First-principles data

HSE06@PBE run on antifluorite Mg2Ge in Fm-3m, (111) surface, 14.7 Å film finished: calculated minimum direct energy gap = 1.379 eV [measured: bulk Mg2Ge (Fm-3m): smallest direct gap = 1.64 eV]
HSE run on Cd4Hg3Se2Te5 in P1, neutral Te vacancy (site 5 of 5), 28-atom cell finished: calculated widest DOS gap near the Fermi level E_F = 1.236 eV, calculated HOMO-LUMO energy gap ΔE_HL = 1.236 eV
HSE03 run on IrCo2Ni in P-6m2, (11-20) surface, 7.8 Å film finished: calculated band-gap energy = 0.00 eV
r²SCAN run on Cu3Nb2O8 in P-1, Cl substituting for O (site 3 of 4), 12.5% Cl (remark: not the ground state) finished: cell spin magnetic moment = 2 Bohr magnetons, largest atomic spin magnetic moment = 0.595 Bohr magnetons
r²SCAN run on Lu2Si2O7 in P21/c, no. 14, neutral O vacancy (site 3 of 4), 44-atom cell, from the pure elements finished: formation enthalpy = 6.41 eV
r²SCAN run on bcc Fe in Im-3m finished: volume = 11.8 Å³/atom [measured: volume = 11.77 Å³/atom (300 K, diffraction)]
r²SCAN run on SrRuSi3(100) surface in I4mm, no. 107, 4.2 Å film finished: electronic density of states near the Fermi level (within about 0.2 eV) = 0.631 states/eV per atom
r2SCAN+rVV10 run on NiCu8 in I4/mmm, no. 139 finished: electronic density of states near the Fermi level (within about 0.2 eV) = 0.304 states/eV per atom